Calculated properties

| crystal | space group | theory | remark | heat of formation [eV per atom] | experiment |
|---|---|---|---|---|---|
| monoclinic BiPSe3 | P2_1/m, no. 11 | PET-MAD-S 1.6 (machine-learned potential) | doubtful: it relaxed to a cell whose proportions differ from the given one's by over 8% | -0.14 | - |
| Ni7Hg | Fm-3m | DFT (PBEsol) | - | 0.15 | - |
| tetragonal Nb5WMn4 | P4/mmm, no. 123 | DFT (PBEsol) | - | -0.10 | - |
| rhombohedral Rh3In4 | R-3m, no. 166 | mBEEF | - | -0.47 | - |
| hexagonal Zr4C2SbS | P-6m2, no. 187 | DFT (PBEsol) | - | -1.20 | - |
| orthorhombic Hg2Zn3Se4Te | Imm2, no. 44 | MACE-MPA-0 (machine-learned potential) | - | -0.47 | - |
| monoclinic XeF3 | P2_1/c, no. 14 | HSE06+D3(BJ) | doubtful: it includes the strain energy of another functional's geometry | -0.57 | - |
| Sc2IrCo | P4/mmm | PET-OMat-S (machine-learned potential) | - | -0.71 | - |
| monoclinic Zr2Ni7 | C2/m, no. 12 | r2SCAN meta-GGA | doubtful: it includes the strain energy of another functional's geometry | -0.41 | formation enthalpy -413.4 kJ/mol (powder, calorimetry) |
| Cr3NbV2N6 | P3m1 | DFT (PBEsol) | doubtful | -0.86 | - |
| hexagonal Cr4AlN3 | P6_3/mmc, no. 194 | BLYP | doubtful: it includes the strain energy of another functional's geometry | -0.48 | - |
| rhombohedral KScTe2 | R-3m, no. 166 | RPA@r²SCAN | doubtful: it includes the strain energy of another functional's geometry | -1.46 | - |
| monoclinic ZrPtS3Se | Pm, no. 6 | DFT (PBEsol) | doubtful: it includes the strain energy of another functional's geometry | -0.92 | - |
| tetragonal LuMn2Sn2 | I4/mmm, no. 139 | r2SCAN meta-GGA | not the ground state | -0.22 | - |
| monoclinic HfSn2S6 | C2/m, no. 12 | DFT (PBEsol) | doubtful: it includes the strain energy of another functional's geometry | -0.79 | - |
| Y3AgCd2 | P-3m1 | SCAN | doubtful: it includes the strain energy of another functional's geometry | -0.47 | - |
| LaIn2BiSe4 | P2/m | DFT (PBEsol) | - | -0.82 | - |
| hexagonal SrZnOTe | P6_3mc, no. 186 | WC | doubtful: it includes the strain energy of another functional's geometry | -1.65 | - |
| monoclinic C4H6S4 | P2_1/c, no. 14 | rVV10 | - | -0.07 | - |
| tetragonal CdLi2SiTe4 | I-42m, no. 121 | r2SCAN meta-GGA | - | -0.63 | - |
| Al2ZrTaN4 | P2/m | r2SCAN meta-GGA | - | -1.35 | - |
| Ti2IrCo | R-3m | BLYP | doubtful: it includes the strain energy of another functional's geometry | -0.65 | - |
| rhombohedral Sn4HgS5 | R-3m, no. 166 | MACE-MPA-0 (machine-learned potential) | - | -0.33 | - |
| monoclinic ZnHfNbC | P2/m, no. 10 | DFT (PBEsol) | - | -0.50 | - |